Formation energy, by material and method

epsilon-Zn(OH)2
- calculated, r²SCAN: -1.281 eV/atom
- calculated, GGA-PBE: -1.202 eV/atom
- calculated, HSE06+D3: -1.264 eV/atom
- calculated, r²SCAN+D4: -1.298 eV/atom
- calculated, r²SCAN+rVV10: -1.298 eV/atom
- lab: -153.5 kcal/mol, or -1.331 eV/atom (formation enthalpy, I, 298 K, stable form)
- lab: -155.8 kcal/mol, or -1.351 eV/atom (formation enthalpy, single crystal)
- lab: -642 kJ/mol, or -1.33 eV/atom (formation enthalpy, 298 K)

FeSiO3 (P21/c)
- calculated, r²SCAN+U: -2.478 eV/atom
- calculated, r²SCAN+rVV10: -2.354 eV/atom
- calculated, r²SCAN: -2.315 eV/atom
- lab: -2387.2 kJ/mol for Fe2Si2O6, or -2.4742 eV/atom (formation enthalpy, clinoferrosilite, 298 K)

orthorhombic IrF6
- calculated, r²SCAN+rVV10: -1.646 eV/atom
- lab: -580 kJ/mol, or -0.859 eV/atom (formation enthalpy, orthorhombic)

Mg4Nb2O9 (P-3c1)
- calculated, HSE: -2.84 eV/atom
- calculated, DFT-LDA: -3.075 eV/atom
- calculated, r²SCAN: -3.001 eV/atom
- calculated, GGA-PBE: -2.731 eV/atom
- calculated, GGA-PBEsol: -2.824 eV/atom
- lab: -4424 kJ/mol, or -3.057 eV/atom (formation enthalpy, powder, DSC heat of reaction of MgO with Nb2O5)

BaPb (Cmcm)
- calculated, the RPA on formation and cohesion (on r²SCAN's orbitals): -0.694 eV/atom
- calculated, r²SCAN+rVV10: -0.789 eV/atom
- calculated, r²SCAN: -0.793 eV/atom
- calculated, revPBE: -0.666 eV/atom
- calculated, GGA-PBEsol: -0.617 eV/atom
- lab: -36 kcal/mol, or -0.781 eV/atom (formation enthalpy, 298 K)
- lab: -150 kJ/mol, or -0.7773 eV/atom (formation enthalpy)

B2 FeAl
- calculated, GGA-PBEsol: -0.364 eV/atom
- calculated, DFT-LDA: -0.427 eV/atom
- calculated, PBE0: -0.19 eV/atom
- calculated, HSE: -0.174 eV/atom
- calculated, r²SCAN: -0.198 eV/atom
- lab: -50 kJ/mol, or -0.26 eV/atom (formation enthalpy, B2)
- lab: -51.1 kJ/mol, or -0.265 eV/atom (formation enthalpy, 298 K)
- lab: -51.04 kJ/mol, or -0.26452 eV/atom (formation enthalpy, 298 K)

β-brass (CuZn) (Pm-3m)
- calculated, HSE: -0.121 eV/atom
- calculated, r²SCAN: -0.108 eV/atom
- calculated, GGA-PBE: -0.09 eV/atom
- calculated, PBE0: -0.125 eV/atom
- calculated, DFT-LDA: -0.11 eV/atom
- lab: -23.9 kJ/mol, or -0.124 eV/atom (formation enthalpy)
- lab: -23 kJ/mol, or -0.12 eV/atom (formation enthalpy)
- lab: -23.45 kJ/mol, or -0.1215 eV/atom (formation enthalpy, β′, 298 K)

P4N4Cl8 (P42/n)
- calculated, r²SCAN+rVV10: -0.774 eV/atom
- lab: -259.2 kcal/mol, or -0.7025 eV/atom (formation enthalpy, combustion calorimetry)

α-LiFePO4
- calculated, PBE0: -2.28 eV/atom
- calculated, GGA-PBEsol: -1.972 eV/atom
- calculated, BEEF-vdW: -1.984 eV/atom
- calculated, HSE: -2.272 eV/atom
- calculated, GGA-PBE: -1.932 eV/atom
- lab: -1616 kJ/mol, or -2.393 eV/atom (formation enthalpy, high-temperature drop calorimetry)

YCl3·6H2O (P2/c)
- calculated, r²SCAN+rVV10: -1.42 eV/atom
- lab: -691.3 kcal/mol for YCl3(H2O)6, or -1.363 eV/atom (formation enthalpy, 298.15 K)

CdI2-type CoI2
- calculated, DFT-LDA: -0.022 eV/atom
- calculated, HSE: -0.606 eV/atom
- calculated, r²SCAN: -0.262 eV/atom
- calculated, PBE0: -0.616 eV/atom
- calculated, GGA-PBE: -0.011 eV/atom
- lab: -88.7 kJ/mol, or -0.306 eV/atom (formation enthalpy, 298 K)
- lab: -86 kJ/mol, or -0.297 eV/atom (formation enthalpy, 298 K)

HfCo2 (Fd-3m)
- calculated, r²SCAN: -0.211 eV/atom
- calculated, vdW-DF2: -0.326 eV/atom
- calculated, PET-OMat-S (machine-learned potential): -0.375 eV/atom
- calculated, GGA-PBEsol: -0.405 eV/atom
- calculated, DFT-LDA: -0.438 eV/atom
- lab: -118 kJ/mol, or -0.408 eV per atom (formation enthalpy, by direct synthesis calorimetry)
- lab: -118.2 kJ/mol, or -0.4084 eV/atom (formation enthalpy, 298 K, direct synthesis calorimetry)

CaHfO3 (Pnma)
- calculated, r²SCAN+rVV10: -3.637 eV/atom
- lab: -425.1 kcal/mol, or -3.687 eV/atom (formation enthalpy, 298 K)
- lab: -433 kcal/mol, or -3.755 eV/atom (formation enthalpy, 298 K)

cubic Laves phase LaAl2 (Fd-3m)
- calculated, HSE: -0.574 eV/atom
- calculated, PBE0: -0.594 eV/atom
- calculated, GGA-PBEsol: -0.506 eV/atom
- calculated, r²SCAN: -0.542 eV/atom
- calculated, DFT-LDA: -0.507 eV/atom
- lab: -36 kcal/mol, or -0.52 eV/atom (formation enthalpy, 298 K)
- lab: -36.1 kcal/mol, or -0.522 eV/atom (formation enthalpy, 298 K)
- lab: -150.7 kJ/mol, or -0.5206 eV/atom (formation enthalpy)
- lab: -150.62 kJ/mol, or -0.52037 eV/atom (formation enthalpy, 298 K)

kieserite-type FeSO4·H2O
- calculated, GGA-PBEsol: -1.24 eV/atom
- calculated, GGA-PBE: -1.164 eV/atom
- calculated, DFT-LDA: -1.421 eV/atom
- calculated, HSE: -1.424 eV/atom
- calculated, PBE0: -1.428 eV/atom
- lab: -1243.7 kJ/mol for FeSO4(H2O), or -1.4322 eV/atom (formation enthalpy, 298 K)

Sr(ClO3)2 (Fdd2)
- calculated, r²SCAN+rVV10: -0.926 eV/atom
- calculated, r²SCAN: -0.855 eV/atom
- lab: -744 kJ/mol, or -0.857 eV/atom (formation enthalpy, orthorhombic)
- lab: -766 kJ/mol, or -0.882 eV/atom (formation enthalpy, single crystal, 298 K)